Simulation summary

We ran DFT (LDA) on zinc-blende ZnS (space group F-43m) (+3% biaxial strain in the (001) plane) and found that its cell volume per atom is 18.9 Å³/atom. Measurements on unstrained ZnS (F-43m) find a volume of 19.84 Å³/atom (diffraction).

We ran r2SCAN+rVV10 on Sc2InN3 (space group I4/mmm) (-0.75% biaxial strain in the (001) plane) and found that its calculated band gap E$_g$ is 0.88 eV.

We ran DFT-PBEsol on HfAu$_2$Al (space group #225) and found that its cell volume per atom is 17.4 Å³/atom.

We ran DFT-r2SCAN on L12 ScAl$_3$ (space group #221) (-4.5% biaxial (110) strain at constant perpendicular cell length) and found that its electronic density of states near the Fermi level (within about 0.2 eV) is 0.281 states/eV per atom, its mean carrier speed at the Fermi energy is 7.995 10⁵ m/s, its direction-averaged Drude plasma frequency is 6.116 eV, its (ρλ)_avg over directions is 12.39 10⁻¹⁶ Ω m², its energy relative to the unstrained structure is 58.54 meV per atom and its mean in-plane stress (negative in compression) is -13.62 GPa.

We ran DFT-r2SCAN on InGaNSb (space group #160) and found that its cell volume per atom is 21.7 Å³/atom.

We ran DFT-PBEsol on gamma-TiAl (at 8 gigapascals) and found that its ρλ perpendicular to the c-axis is 7.582 10⁻¹⁶ Ω m² and its ρλ figure of merit for c-axis transport is 9.783 10⁻¹⁶ Ω m².

When CdSeO$_3$ (space group #167) is calculated with DFT-r2SCAN, the ρ is 5.481 g/cm^3, the mean nearest-neighbour distance is 1.912 angstrom, the length of lattice vector a is 5.597 angstrom, the unit cell dimension c is 16.04 angstrom and the average distance from the Se site to its 3 nearest neighbors is 1.811 angstrom.

We ran PET-OMAD-S (machine-learned potential) on ordered Ge$_{0.25}$Si$_{0.75}$ (space group #115) (+3.6% biaxial (110) strain at constant perpendicular cell length) and found that its energy relative to the unstrained structure is 28.85 meV per atom and its mean in-plane stress (negative in compression) is 5.792 GPa.

We ran DFT-PBEsol on W$_7$Ta (space group #115) and found that its resistivity ρ at 300 K is 17.7 micro-ohm cm.

When delafossite CuAlO$_2$ (space group #166) is calculated with DFT-PBEsol, the length of lattice vector a is 2.849 angstrom, the unit cell dimension c is 16.93 angstrom, the ρ is 5.130 g/cm^3 and the mean nearest-neighbour distance is 1.868 angstrom. Experimentally, CuAlO2 (R-3m) has a = 2.854, c = 16.926 Å (delafossite, single crystal, hexagonal setting, single-crystal X-ray diffraction) and a density of 5.06 g/cm³ (delafossite).

We ran DFT-PBEsol on rock-salt NaBr and found that its VRH Poisson's ratio is 0.263, its polycrystalline longitudinal sound velocity is 3.403 km/s, its S-wave velocity of the polycrystalline material is 1.929 km/s and its Debye characteristic temperature from elastic data is 215.4 K. Experiment gives it a Poisson's ratio of 0.26 (cubic, 293 K, polycrystal average from single-crystal data), a longitudinal speed of sound of 3.284 km/s (298 K), a transverse speed of sound of 1.912 km/s (NaCl structure, polycrystal, derived from elastic constants and density, VRH average) and a Debye temperature of 225 K (cubic, single crystal).

When Nb2CN (space group P-6m2) is calculated with SevenNet-l3i5 (machine-learned potential), the cell volume per atom is 11.3 Å³/atom.